Relaxed structures from a DFT study of Zn on Si's site in Si2CN4 (Aea2)

They can include metastable forms and reference structures, such as a clean host or a free molecule. Learned potentials proposed many of the starting structures, and made any amorphous part.

A periodic cell (C12N48Si23Zn, charge -4), relaxed in r2SCAN with forces of up to 0.18 eV/Å left:
84
Lattice="10.9346 0 0 5.4673 -6.963 -7.2743 5.4673 6.963 -7.2743" pbc="T T T"
C 16.319 0.068 -14.321
C 10.777 -0.228 -14.145
N 19.41 -1.157 -11.975
C 19.087 0 -11.972
N 18.726 1.146 -11.908
N 13.703 -1.206 -11.799
C 13.59 0.001 -11.781
N 13.478 1.2 -11.683
Si 7.759 -4.256 -9.788
Si 13.127 -4.155 -9.682
Si 15.939 -2.928 -9.692
Si 10.37 -2.803 -9.721
Si 16.973 2.804 -9.701
Si 11.428 2.881 -9.713
Si 14.224 4.131 -9.658
Si 8.731 4.303 -9.75
N 10.715 -1.148 -9.465
C 16.498 -0.061 -9.477
C 10.9 0.042 -9.482
N 16.72 1.132 -9.477
N 16.282 -1.247 -9.433
N 11.083 1.235 -9.435
N 17.122 -3.983 -9.178
N 14.38 -3.22 -8.955
N 11.628 -3.709 -8.939
N 8.873 -3.141 -8.95
N 12.952 3.212 -8.942
N 7.501 3.289 -8.932
N 15.702 3.656 -8.92
N 10.217 3.808 -8.923
Zn 5.89 -4.324 -7.263
Si 11.451 -4.07 -7.27
Si 8.697 -2.859 -7.262
Si 14.204 -2.774 -7.275
N 13.519 -1.187 -7.265
Si 7.661 2.794 -7.285
Si 13.095 2.846 -7.269
Si 10.34 4.192 -7.27
N 8.247 1.203 -7.176
Si 15.937 4.002 -7.235
C 8.254 -0.007 -7.101
C 13.488 0.01 -7.147
N 11.012 -5.7 -7.035
N 8.3 -1.206 -6.996
N 13.419 1.211 -7.003
N 10.701 5.834 -6.986
N 5.572 5.526 -6.923
N 5.092 -6.024 -6.752
N 14.367 3.754 -6.555
N 7.655 -3.887 -6.474
N 12.974 -3.777 -6.534
N 10.281 -3.062 -6.524
N 15.638 -2.896 -6.469
N 6.126 2.905 -6.491
N 11.588 3.254 -6.534
N 8.829 3.812 -6.509
Si 13.116 -4.145 -4.861
Si 14.25 4.152 -4.889
Si 7.65 -4.119 -4.838
Si 10.386 -2.77 -4.831
Si 4.884 -2.681 -4.811
Si 5.92 2.587 -4.753
Si 11.466 2.902 -4.847
Si 8.661 4.137 -4.826
N 11.089 1.247 -4.67
C 10.925 0.056 -4.617
N 10.742 -1.137 -4.529
N 5.189 -1.155 -4.283
N 5.432 1.137 -4.233
N 12.989 3.266 -4.181
N 11.6 -3.753 -4.099
N 6.138 -3.731 -4.098
N 3.407 -3.307 -4.071
N 8.89 -3.153 -4.058
N 7.5 3.088 -4.094
N 4.819 3.842 -4.13
N 10.208 3.836 -4.13
C 4.817 0.022 -3.877
C 3.533 0.093 -2.864
N 3.083 1.283 -2.595
N 3.018 -1.034 -2.384
C 8.216 -0.012 -2.101
N 7.946 1.162 -2.08
N 8.493 -1.188 -2.049

A periodic cell (C12N48Si23Zn, charge -4), relaxed in r2SCAN with forces of up to 0.18 eV/Å left:
84
Lattice="10.9346 0 0 5.4673 -6.963 -7.2743 5.4673 6.963 -7.2743" pbc="T T T"
C 16.428 -0.021 -14.332
C 10.733 -0.127 -14.096
N 13.878 -1.132 -12.055
C 13.605 0.026 -11.877
C 19.096 -0.023 -11.866
N 19.298 -1.215 -11.815
N 18.868 1.161 -11.841
N 13.329 1.176 -11.647
Si 13.314 -4.233 -9.771
Si 14.27 4.309 -9.763
Si 7.668 -4.185 -9.74
Si 10.468 -2.875 -9.7
Si 15.912 -2.855 -9.716
Si 16.912 2.821 -9.729
Si 11.515 2.865 -9.713
Si 8.71 4.091 -9.662
N 16.521 1.188 -9.572
N 10.818 -1.204 -9.492
C 11.016 -0.008 -9.49
C 16.39 -0.011 -9.503
N 16.255 -1.199 -9.385
N 11.209 1.188 -9.442
N 17.108 -3.843 -9.117
N 11.713 -3.863 -8.986
N 8.946 -3.251 -8.968
N 12.989 3.348 -8.955
N 14.38 -3.127 -8.949
N 7.506 3.089 -8.941
N 10.234 3.733 -8.936
N 15.724 3.753 -8.931
Si 11.522 -4.14 -7.286
Si 8.768 -2.939 -7.265
Si 14.196 -2.726 -7.28
Si 7.667 2.733 -7.266
Si 13.138 2.879 -7.302
Si 10.417 4.094 -7.263
Si 15.91 4.118 -7.269
Zn 5.872 -4.266 -7.241
N 13.501 -1.151 -7.187
C 13.557 0.052 -7.171
N 8.328 -1.283 -7.086
C 8.214 -0.087 -7.07
N 13.62 1.261 -7.134
N 10.784 5.746 -7.051
N 11.126 -5.787 -7.004
N 8.09 1.118 -7.019
N 5.549 5.632 -6.905
N 5.049 -5.927 -6.666
N 8.881 3.743 -6.554
N 7.681 -3.938 -6.498
N 13.03 -3.798 -6.529
N 10.34 -3.124 -6.545
N 15.646 -2.811 -6.461
N 6.134 3.035 -6.539
N 11.615 3.118 -6.511
N 14.362 3.821 -6.535
Si 7.675 -4.148 -4.853
Si 13.136 -4.136 -4.851
Si 14.196 4.109 -4.854
Si 8.758 4.186 -4.888
Si 4.899 -2.732 -4.819
Si 10.4 -2.698 -4.827
Si 11.392 2.682 -4.789
Si 6.039 2.823 -4.839
N 10.652 -1.114 -4.49
N 5.755 1.195 -4.486
C 5.467 0.027 -4.401
N 10.865 1.187 -4.423
N 5.169 -1.132 -4.248
N 13.013 3.085 -4.168
N 10.277 3.914 -4.158
N 6.151 -3.71 -4.106
N 11.64 -3.724 -4.109
N 8.925 -3.273 -4.096
N 7.508 3.306 -4.123
N 4.79 3.764 -4.111
N 3.419 -3.228 -4.048
C 10.296 0.065 -4.037
C 9.058 0.107 -2.923
N 8.578 1.288 -2.635
N 8.612 -1.019 -2.394
C 2.734 -0.062 -2.182
N 2.661 1.137 -2.229
N 2.825 -1.265 -2.069

A periodic cell (C12N48Si23Zn, charge +2), relaxed in HSE06 with forces of up to 0.20 eV/Å left:
84
Lattice="10.9346 0 0 5.4673 -6.963 -7.2743 5.4673 6.963 -7.2743" pbc="T T T"
C 16.395 -0.06 -14.347
C 10.608 -0.114 -14.008
N 13.681 1.205 -12.33
C 13.686 0.01 -12.125
N 13.701 -1.163 -11.916
C 19.101 0.026 -11.857
N 18.777 1.183 -11.897
N 19.404 -1.134 -11.765
N 11.721 2.962 -11.201
Si 8.814 4.118 -9.771
Si 7.576 -4.209 -9.733
Si 13.176 -4.176 -9.74
Si 10.387 -2.9 -9.694
Si 15.898 -2.672 -9.747
Si 16.943 2.937 -9.721
Si 14.224 4.166 -9.624
C 16.372 0.13 -9.499
N 16.495 1.32 -9.513
Si 11.534 2.681 -9.537
N 10.741 -1.285 -9.354
N 16.23 -1.063 -9.43
C 10.996 -0.113 -9.314
N 11.279 1.048 -9.202
N 16.983 -3.808 -9.135
N 14.324 -3.073 -8.982
N 7.539 3.239 -8.997
N 11.677 -3.802 -8.912
N 8.862 -3.316 -8.949
N 13.039 3.18 -8.856
N 10.267 3.675 -8.943
N 15.758 3.91 -8.912
Zn 15.917 -5.068 -8.276
Si 13.597 -2.594 -7.561
Si 8.699 -2.758 -7.353
Si 11.371 -4.23 -7.256
Si 7.669 2.837 -7.323
Si 10.387 4.098 -7.28
N 8.394 -1.153 -7.158
C 8.237 0.038 -7.156
Si 13.169 2.912 -7.175
Si 15.932 4.177 -7.211
N 8.097 1.216 -7.114
N 10.769 5.726 -7.096
N 11.097 -5.836 -7.011
N 13.842 -1.117 -6.953
C 13.708 0.099 -6.943
N 13.584 1.266 -6.874
N 5.554 5.705 -6.795
N 15.719 -5.927 -6.643
N 12.902 -3.735 -6.55
N 10.118 -3.274 -6.512
N 6.149 3.076 -6.541
N 11.617 3.178 -6.504
N 8.865 3.793 -6.545
N 14.386 3.881 -6.49
N 6.084 -2.942 -6.358
N 7.246 -3.368 -6.273
Si 13.158 -4.124 -4.87
Si 10.387 -2.763 -4.866
Si 6.005 2.751 -4.863
Si 8.693 4.174 -4.886
N 10.635 -1.102 -4.785
Si 11.435 2.879 -4.816
Si 14.223 4.186 -4.808
Si 7.745 -4.209 -4.705
Si 5.196 -2.925 -4.698
C 10.831 0.079 -4.675
N 5.516 -1.295 -4.482
C 5.608 -0.093 -4.543
N 5.708 1.098 -4.548
N 11.006 1.257 -4.527
N 3.575 -3.262 -4.205
N 11.681 -3.618 -4.114
N 7.517 3.148 -4.115
N 12.993 3.186 -4.132
N 4.79 3.705 -4.082
N 10.217 3.922 -4.146
N 8.928 -3.193 -4.018
N 3.085 -1.185 -2.357
C 2.723 -0.044 -2.276
N 8.32 -1.139 -2.167
C 8.323 0.046 -2.16
N 2.356 1.096 -2.155
N 8.402 1.268 -2.082

A periodic cell (C12N48Si23Zn, charge -2), relaxed in HSE06 with forces of up to 0.10 eV/Å left:
84
Lattice="10.9346 0 0 5.4673 -6.963 -7.2743 5.4673 6.963 -7.2743" pbc="T T T"
C 16.379 0.047 -14.352
C 10.745 -0.153 -14.134
N 19.372 -1.178 -11.924
N 13.848 -1.13 -11.921
C 19.136 -0.002 -11.915
C 13.66 0.053 -11.817
N 18.875 1.165 -11.843
N 13.477 1.227 -11.652
Si 7.684 -4.181 -9.751
Si 13.169 -4.106 -9.702
Si 15.929 -2.892 -9.708
Si 10.401 -2.811 -9.712
Si 16.937 2.769 -9.712
Si 11.474 2.858 -9.722
Si 8.705 4.115 -9.676
Si 14.243 4.17 -9.68
N 10.711 -1.151 -9.516
C 16.432 -0.055 -9.485
C 10.922 0.03 -9.507
N 16.544 1.144 -9.484
N 16.317 -1.243 -9.441
N 11.124 1.213 -9.45
N 17.09 -3.943 -9.15
N 11.656 -3.727 -8.954
N 8.909 -3.22 -8.961
N 14.392 -3.176 -8.952
N 12.98 3.235 -8.956
N 7.517 3.101 -8.942
N 15.738 3.731 -8.946
N 10.238 3.787 -8.945
Si 11.492 -4.092 -7.277
Si 8.729 -2.897 -7.265
Si 14.199 -2.739 -7.276
N 13.509 -1.162 -7.254
Si 7.703 2.754 -7.266
Si 13.148 2.856 -7.287
Si 15.947 4.097 -7.272
Si 10.397 4.176 -7.284
Zn 5.879 -4.299 -7.243
C 13.516 0.031 -7.153
N 11.076 -5.729 -7.055
N 8.323 -1.238 -7.068
C 8.25 -0.046 -7.06
N 10.747 5.82 -7.055
N 8.192 1.158 -7.003
N 13.499 1.227 -7.017
N 5.571 5.614 -6.938
N 15.971 -5.965 -6.728
N 14.398 3.783 -6.556
N 7.659 -3.897 -6.484
N 13.005 -3.776 -6.527
N 10.304 -3.102 -6.535
N 15.65 -2.845 -6.474
N 6.171 3.029 -6.532
N 11.639 3.243 -6.538
N 8.883 3.799 -6.542
Si 13.143 -4.148 -4.857
Si 11.486 2.865 -4.861
Si 14.248 4.145 -4.889
Si 8.745 4.2 -4.87
Si 7.683 -4.11 -4.843
Si 10.422 -2.785 -4.846
Si 4.897 -2.743 -4.83
Si 6.042 2.798 -4.839
N 11.085 1.223 -4.676
N 10.82 -1.158 -4.558
C 10.955 0.034 -4.638
N 5.744 1.175 -4.5
C 5.456 0.015 -4.421
N 5.174 -1.14 -4.27
N 13.034 3.178 -4.168
N 11.627 -3.778 -4.104
N 6.158 -3.708 -4.104
N 3.411 -3.221 -4.059
N 8.913 -3.127 -4.079
N 7.541 3.229 -4.103
N 4.81 3.768 -4.115
N 10.259 3.838 -4.146
N 2.726 1.148 -2.337
C 2.754 -0.045 -2.238
C 8.253 0.027 -2.174
N 8.008 1.198 -2.226
N 2.793 -1.242 -2.104
N 8.486 -1.149 -2.084

A periodic cell (C12N48Si23Zn, charge -4), relaxed in HSE06 with forces of up to 0.11 eV/Å left:
84
Lattice="10.9346 0 0 5.4673 -6.963 -7.2743 5.4673 6.963 -7.2743" pbc="T T T"
C 10.74 -0.098 -14.059
N 19.325 -1.194 -11.933
N 13.852 -1.104 -11.855
C 19.103 -0.015 -11.905
C 13.681 0.09 -11.838
N 18.869 1.156 -11.801
N 13.506 1.273 -11.749
Si 7.667 -4.169 -9.731
Si 13.143 -4.209 -9.666
Si 15.896 -2.878 -9.701
Si 10.391 -2.799 -9.716
Si 16.881 2.828 -9.671
Si 11.479 2.857 -9.721
Si 8.706 4.1 -9.668
N 10.577 -1.121 -9.575
C 10.871 0.039 -9.565
Si 14.137 4.346 -9.606
C 16.369 -0.008 -9.452
N 11.145 1.202 -9.516
N 16.258 -1.2 -9.448
N 16.473 1.194 -9.406
N 17.085 -3.889 -9.127
N 11.659 -3.617 -8.959
N 8.899 -3.215 -8.959
N 12.997 3.141 -8.971
N 14.38 -3.208 -8.949
N 7.487 3.133 -8.929
N 10.206 3.712 -8.948
N 15.706 3.844 -8.936
N 11.305 5.73 -7.471
N 11.307 -5.891 -7.295
Si 11.528 -4.254 -7.339
Si 8.783 -2.884 -7.258
Si 14.161 -2.757 -7.283
N 13.465 -1.173 -7.31
Si 7.756 2.838 -7.253
Si 13.137 2.832 -7.292
Si 15.928 4.141 -7.258
Si 10.545 4.3 -7.343
Zn 5.869 -4.223 -7.223
C 13.496 0.013 -7.157
N 8.53 -1.17 -7.083
C 8.361 0.015 -7.058
N 8.215 1.214 -6.996
N 13.509 1.203 -6.967
N 5.512 5.658 -6.846
N 5.092 -5.901 -6.649
N 8.946 3.913 -6.564
N 7.619 -3.755 -6.462
N 12.994 -3.773 -6.502
N 10.309 -3.262 -6.52
N 15.617 -2.79 -6.469
N 6.204 3.1 -6.533
N 11.63 3.184 -6.528
N 14.398 3.746 -6.542
Si 10.405 -2.822 -4.853
Si 11.473 2.847 -4.858
Si 14.233 4.127 -4.888
Si 8.757 4.222 -4.871
Si 13.116 -4.153 -4.846
Si 7.69 -4.027 -4.827
Si 4.872 -2.723 -4.823
Si 6.062 2.824 -4.845
N 10.873 -1.182 -4.691
C 10.961 0.014 -4.656
N 5.706 1.193 -4.579
N 11.07 1.209 -4.599
C 5.428 0.036 -4.447
N 5.134 -1.113 -4.268
N 13.027 3.159 -4.154
N 11.607 -3.785 -4.07
N 6.147 -3.679 -4.102
N 3.39 -3.22 -4.056
N 7.566 3.206 -4.106
N 4.805 3.771 -4.12
N 10.268 3.852 -4.14
N 8.893 -3.045 -4.036
N 2.671 1.15 -2.29
C 2.748 -0.042 -2.211
N 2.819 -1.239 -2.107
N 7.865 1.153 -2.082
N 8.183 -1.125 -1.892
C 7.561 -0.01 -1.584
C 6.305 -0.052 -0.505

A periodic cell (C12N48Si23Zn, net moment 2 μB), relaxed in HSE06 with forces of up to 0.24 eV/Å left:
84
Lattice="10.9346 0 0 5.4673 -6.963 -7.2743 5.4673 6.963 -7.2743" pbc="T T T"
C 10.808 -0.221 -14.288
C 16.375 0.031 -14.335
N 13.751 -1.164 -11.944
N 19.347 -1.153 -11.935
C 13.651 0.028 -11.944
C 19.142 0.029 -11.925
N 13.537 1.227 -11.918
N 18.95 1.209 -11.875
Si 7.661 -4.168 -9.757
Si 13.144 -4.119 -9.691
Si 15.885 -2.878 -9.721
Si 10.392 -2.792 -9.708
Si 16.946 2.75 -9.733
Si 11.452 2.856 -9.705
Si 8.697 4.143 -9.673
Si 14.218 4.182 -9.673
C 16.427 -0.061 -9.483
C 10.928 0.028 -9.471
N 16.618 1.127 -9.482
N 11.172 1.203 -9.46
N 16.239 -1.238 -9.434
N 10.685 -1.146 -9.435
N 17.06 -3.925 -9.159
N 11.624 -3.742 -8.958
N 8.878 -3.186 -8.971
N 12.957 3.257 -8.954
N 15.708 3.675 -8.957
N 14.363 -3.18 -8.945
N 7.497 3.138 -8.94
N 10.22 3.782 -8.94
Zn 5.829 -4.26 -7.296
Si 11.477 -4.12 -7.284
Si 8.755 -2.813 -7.308
Si 14.181 -2.729 -7.276
Si 7.685 2.77 -7.277
Si 13.124 2.862 -7.286
Si 15.895 3.968 -7.298
Si 10.383 4.171 -7.278
N 13.567 -1.139 -7.202
N 5.632 5.575 -7.224
C 13.557 0.054 -7.135
N 11.095 -5.748 -7.04
N 8.254 -1.244 -6.973
C 8.175 -0.044 -7.027
N 8.104 1.147 -7.027
N 13.537 1.253 -7.03
N 10.714 5.811 -7.031
N 16.026 -6.029 -6.828
N 14.374 3.822 -6.552
N 7.59 -3.81 -6.488
N 12.976 -3.747 -6.531
N 10.25 -3.16 -6.531
N 15.634 -2.914 -6.459
N 6.158 3.053 -6.503
N 11.62 3.23 -6.535
N 8.865 3.781 -6.54
Si 13.137 -4.118 -4.864
Si 11.467 2.86 -4.858
Si 8.717 4.162 -4.871
Si 14.218 4.173 -4.873
Si 7.672 -4.102 -4.787
Si 10.408 -2.785 -4.849
Si 4.885 -2.742 -4.816
Si 6.003 2.799 -4.805
C 10.942 0.032 -4.652
N 10.793 -1.161 -4.62
N 11.085 1.221 -4.642
N 5.63 1.203 -4.47
C 5.442 0.02 -4.428
N 5.259 -1.157 -4.315
N 13.016 3.187 -4.166
N 10.233 3.844 -4.151
N 11.61 -3.782 -4.114
N 6.138 -3.745 -4.107
N 3.389 -3.174 -4.059
N 8.888 -3.116 -4.075
N 7.518 3.197 -4.095
N 4.799 3.829 -4.118
C 2.757 -0.013 -2.202
C 8.26 0.026 -2.152
N 2.689 1.182 -2.247
N 7.991 1.19 -2.192
N 2.829 -1.211 -2.096
N 8.552 -1.139 -2.053

A periodic cell (C12N48Si23Zn, charge +4), relaxed in HSE06 with forces of up to 0.16 eV/Å left:
84
Lattice="10.9346 0 0 5.4673 -6.963 -7.2743 5.4673 6.963 -7.2743" pbc="T T T"
C 10.813 -0.267 -14.253
C 16.431 0.022 -14.282
N 13.544 1.056 -12.066
N 19.368 -1.096 -11.901
C 19.132 0.085 -11.936
N 18.898 1.254 -11.909
C 13.796 -0.05 -11.719
N 14.084 -1.222 -11.378
N 11.58 2.954 -11.313
Si 15.258 -2.096 -10.15
N 10.986 -1.173 -9.822
Si 13.145 -4.14 -9.709
Si 10.508 -2.746 -9.686
Si 16.894 2.958 -9.742
Si 8.736 4.119 -9.716
Si 14.117 4.165 -9.671
Si 11.423 2.754 -9.598
N 16.385 -1.092 -9.483
C 10.99 -0.002 -9.535
C 16.494 0.127 -9.5
N 16.603 1.302 -9.469
N 11.019 1.153 -9.241
N 8.949 -3.107 -8.981
N 14.314 -2.996 -9.031
N 7.45 3.304 -8.956
N 15.659 3.85 -8.953
N 11.638 -3.778 -8.939
N 12.939 3.14 -8.913
N 10.217 3.802 -8.934
Zn 6.9 -5.388 -7.998
N 16.299 -6.063 -7.272
Si 11.491 -4.131 -7.266
Si 8.72 -2.748 -7.337
Si 14.255 -2.717 -7.345
Si 7.593 2.807 -7.309
N 6.079 -3.34 -7.155
Si 13.027 2.763 -7.238
Si 15.813 4.044 -7.248
Si 10.346 4.183 -7.244
C 8.21 0.028 -7.109
N 8.146 1.22 -7.131
N 11.226 -5.769 -6.98
N 8.275 -1.175 -7.045
C 13.799 0.012 -6.955
N 13.353 1.114 -6.961
N 10.677 5.819 -6.985
N 14.269 -1.106 -6.905
N 7.297 -3.69 -6.562
N 13.04 -3.664 -6.562
N 8.744 3.887 -6.582
N 5.329 5.536 -6.607
N 5.029 -3.154 -6.503
N 10.16 -3.237 -6.534
N 6.046 2.966 -6.537
N 11.516 3.16 -6.487
N 14.274 3.725 -6.548
Si 14.071 4.262 -4.964
Si 13.112 -4.072 -4.885
Si 10.312 -2.779 -4.87
Si 5.899 2.65 -4.856
Si 8.598 4.084 -4.924
Si 7.611 -4.208 -4.803
Si 11.375 2.814 -4.789
Si 5.012 -2.901 -4.696
N 10.541 -1.123 -4.687
C 10.822 0.037 -4.576
N 5.586 -1.351 -4.512
C 5.578 -0.152 -4.533
N 5.571 1.043 -4.485
N 11.11 1.195 -4.409
N 10.117 3.806 -4.162
N 11.607 -3.657 -4.139
N 8.822 -3.252 -4.085
N 3.443 -3.175 -4.118
N 7.363 3.205 -4.115
N 12.91 3.258 -4.135
N 4.512 3.465 -3.965
Si 3.065 2.778 -2.96
N 2.981 -1.112 -2.378
C 2.876 0.047 -2.343
N 8.252 -1.165 -2.204
C 8.198 0.033 -2.213
N 8.138 1.238 -2.189
N 2.713 1.287 -2.168

A periodic cell (C12N48Si23Zn, charge -1, net moment 1 μB), relaxed in HSE06 with forces of up to 0.17 eV/Å left:
84
Lattice="10.9346 0 0 5.4673 -6.963 -7.2743 5.4673 6.963 -7.2743" pbc="T T T"
C 16.379 0.044 -14.34
C 10.8 -0.187 -14.246
N 19.393 -1.167 -11.944
N 13.804 -1.149 -11.925
C 19.149 0.008 -11.926
N 18.911 1.178 -11.868
C 13.637 0.037 -11.818
N 13.449 1.211 -11.665
Si 7.682 -4.182 -9.744
Si 13.169 -4.108 -9.687
Si 15.919 -2.889 -9.708
Si 10.401 -2.802 -9.7
Si 16.948 2.753 -9.728
Si 11.465 2.857 -9.717
Si 8.701 4.124 -9.666
Si 14.225 4.169 -9.694
N 10.716 -1.148 -9.494
C 16.436 -0.06 -9.48
C 10.923 0.033 -9.489
N 16.556 1.138 -9.476
N 16.313 -1.246 -9.436
N 11.124 1.216 -9.442
N 17.078 -3.951 -9.154
N 11.649 -3.735 -8.953
N 8.903 -3.213 -8.959
N 12.972 3.245 -8.952
N 15.724 3.704 -8.953
N 14.387 -3.169 -8.944
N 7.507 3.108 -8.933
N 10.234 3.79 -8.94
Zn 5.925 -4.185 -7.252
Si 11.488 -4.098 -7.274
Si 8.739 -2.891 -7.261
Si 14.193 -2.732 -7.27
Si 7.713 2.754 -7.264
Si 13.126 2.854 -7.286
Si 15.908 3.977 -7.291
Si 10.394 4.181 -7.279
N 13.534 -1.149 -7.227
N 5.579 5.604 -7.187
N 8.323 -1.238 -7.054
C 13.532 0.042 -7.14
N 11.089 -5.734 -7.047
C 8.232 -0.048 -7.049
N 8.151 1.155 -6.994
N 13.514 1.241 -7.016
N 10.737 5.82 -7.039
N 5.124 -5.984 -6.796
N 7.674 -3.9 -6.478
N 13.002 -3.772 -6.53
N 10.307 -3.1 -6.534
N 15.639 -2.87 -6.46
N 6.18 3.07 -6.502
N 11.63 3.24 -6.53
N 8.881 3.797 -6.536
N 14.388 3.795 -6.55
Si 13.147 -4.133 -4.86
Si 11.48 2.862 -4.853
Si 14.238 4.148 -4.871
Si 8.74 4.188 -4.863
Si 7.68 -4.118 -4.838
Si 10.421 -2.782 -4.848
Si 4.89 -2.741 -4.818
Si 6.039 2.798 -4.805
N 11.094 1.223 -4.652
N 10.808 -1.156 -4.559
C 10.952 0.034 -4.629
N 5.722 1.185 -4.495
C 5.447 0.019 -4.424
N 5.178 -1.137 -4.285
N 13.03 3.181 -4.159
N 11.627 -3.781 -4.109
N 6.152 -3.714 -4.104
N 8.91 -3.138 -4.082
N 7.545 3.212 -4.09
N 4.813 3.794 -4.113
N 10.254 3.843 -4.141
N 3.403 -3.207 -4.048
N 2.715 1.153 -2.315
C 2.756 -0.039 -2.226
C 8.265 0.025 -2.165
N 8.028 1.197 -2.195
N 2.794 -1.236 -2.091
N 8.515 -1.15 -2.076

A periodic cell (C12N48Si23Zn, charge +1, net moment 3 μB), relaxed in HSE06 with forces of up to 0.15 eV/Å left:
84
Lattice="10.9346 0 0 5.4673 -6.963 -7.2743 5.4673 6.963 -7.2743" pbc="T T T"
C 16.376 0.028 -14.343
N 13.777 -1.16 -11.959
N 19.314 -1.167 -11.92
C 13.665 0.031 -11.93
C 19.132 0.02 -11.924
N 13.545 1.228 -11.868
N 18.953 1.202 -11.883
Si 7.723 -4.184 -9.785
Si 13.131 -4.134 -9.696
Si 10.403 -2.775 -9.719
Si 15.822 -2.791 -9.747
Si 16.971 2.775 -9.738
Si 11.466 2.853 -9.709
Si 8.722 4.127 -9.674
Si 14.226 4.187 -9.675
C 10.913 0.036 -9.464
C 16.465 -0.043 -9.454
N 16.681 1.128 -9.493
N 11.184 1.202 -9.457
N 16.244 -1.221 -9.36
N 10.635 -1.132 -9.424
N 17.11 -3.771 -9.101
N 11.624 -3.723 -8.959
N 8.889 -3.224 -8.965
N 12.971 3.255 -8.959
N 15.719 3.668 -8.959
N 14.375 -3.212 -8.946
N 7.511 3.147 -8.935
N 10.237 3.778 -8.941
Si 11.483 -4.124 -7.289
Si 8.771 -2.82 -7.297
Si 14.179 -2.734 -7.272
Si 7.694 2.764 -7.271
Si 13.128 2.851 -7.292
Si 15.9 3.946 -7.296
Si 10.394 4.172 -7.281
Zn 5.82 -4.258 -7.233
N 13.567 -1.148 -7.238
C 13.556 0.044 -7.155
N 5.615 5.569 -7.226
N 11.074 -5.747 -7.062
C 16.238 6.739 -7.096
N 15.961 -6.028 -7.003
N 8.238 -1.26 -7.013
C 8.161 -0.058 -7.039
N 8.087 1.133 -7.022
N 13.529 1.242 -7.039
N 10.731 5.806 -7.028
N 14.38 3.804 -6.555
N 7.598 -3.822 -6.48
N 12.981 -3.757 -6.535
N 10.26 -3.161 -6.531
N 15.639 -2.903 -6.462
N 6.17 3.053 -6.5
N 11.624 3.22 -6.539
N 8.883 3.763 -6.539
Si 13.149 -4.123 -4.869
Si 10.421 -2.78 -4.854
Si 11.472 2.851 -4.874
Si 8.716 4.161 -4.881
Si 14.219 4.174 -4.884
Si 7.69 -4.102 -4.766
Si 4.897 -2.735 -4.816
Si 6.007 2.794 -4.803
N 10.814 -1.15 -4.636
C 10.94 0.043 -4.63
N 11.06 1.237 -4.57
C 5.439 0.024 -4.416
N 5.606 1.212 -4.447
N 5.268 -1.154 -4.31
N 13.025 3.164 -4.169
N 11.625 -3.769 -4.116
N 6.149 -3.745 -4.113
N 3.399 -3.175 -4.062
N 8.905 -3.104 -4.077
N 7.526 3.198 -4.096
N 4.799 3.831 -4.125
N 10.243 3.841 -4.145
C 2.664 -0.036 -2.173
N 2.437 1.147 -2.184
N 7.954 1.178 -2.181
N 2.871 -1.208 -2.095
N 8.59 -1.132 -2.058
C 8.26 0.023 -2.149

A periodic cell (C12N48Si23Zn, charge +3, net moment 1 μB), relaxed in HSE06 with forces of up to 0.17 eV/Å left:
84
Lattice="10.9346 0 0 5.4673 -6.963 -7.2743 5.4673 6.963 -7.2743" pbc="T T T"
C 16.301 0.041 -14.263
C 19.178 0.074 -11.872
N 19.469 -1.091 -11.824
N 13.497 1.026 -11.761
N 18.895 1.23 -11.849
C 13.768 -0.098 -11.565
N 14.089 -1.294 -11.343
Si 15.215 -2.122 -10.106
Si 13.106 -4.165 -9.708
N 11.049 -1.171 -9.743
Si 11.458 2.812 -9.669
Si 16.923 2.941 -9.717
Si 8.743 4.123 -9.726
Si 14.175 4.173 -9.677
Si 10.508 -2.73 -9.644
C 11.029 0.022 -9.56
N 16.623 1.281 -9.466
N 16.288 -1.098 -9.376
C 16.456 0.114 -9.446
N 11.044 1.197 -9.362
N 14.195 -2.974 -9.03
N 11.614 -3.813 -8.928
N 8.972 -3.095 -8.938
N 12.954 3.19 -8.928
N 7.488 3.261 -8.941
N 10.237 3.816 -8.949
N 15.694 3.838 -8.93
N 16.486 -6.223 -7.911
Zn 7.124 -5.276 -7.706
N 16.429 -3.407 -7.494
Si 13.962 -2.684 -7.373
Si 7.608 2.762 -7.29
Si 10.346 4.181 -7.253
C 16.397 6.666 -7.321
Si 11.434 -4.139 -7.246
Si 8.766 -2.827 -7.238
Si 13.049 2.871 -7.245
Si 15.85 4.092 -7.238
C 8.164 -0.04 -7.056
N 8.079 1.161 -7.077
N 8.238 -1.237 -6.99
C 13.601 0.072 -6.956
N 13.425 1.243 -6.953
N 10.642 5.82 -6.977
N 10.985 -5.732 -6.944
N 13.798 -1.119 -6.896
N 5.375 5.612 -6.697
N 12.994 -3.801 -6.552
N 15.659 -3.123 -6.642
N 8.773 3.831 -6.561
N 7.788 -4.004 -6.496
N 10.336 -3.028 -6.533
N 6.058 2.995 -6.519
N 11.548 3.227 -6.473
N 14.298 3.812 -6.537
Si 13.119 -4.107 -4.863
Si 8.627 4.045 -4.906
Si 14.117 4.271 -4.926
Si 7.745 -4.212 -4.839
Si 5.018 -2.902 -4.786
Si 10.39 -2.735 -4.84
N 5.484 -1.314 -4.818
Si 5.9 2.661 -4.846
Si 11.415 2.85 -4.773
C 5.531 -0.127 -4.667
N 10.614 -1.107 -4.486
C 10.882 0.058 -4.51
N 5.569 1.053 -4.473
N 11.16 1.224 -4.478
N 6.192 -3.909 -4.11
N 11.648 -3.664 -4.104
N 3.472 -3.205 -4.133
N 8.913 -3.24 -4.058
N 7.374 3.173 -4.115
N 12.943 3.287 -4.112
N 10.134 3.776 -4.103
N 4.54 3.491 -3.944
Si 3.079 2.783 -2.914
N 2.956 -1.131 -2.387
C 2.898 0.041 -2.361
N 8.302 -1.165 -2.18
C 8.219 0.029 -2.196
N 8.119 1.228 -2.171
N 2.806 1.271 -2.202
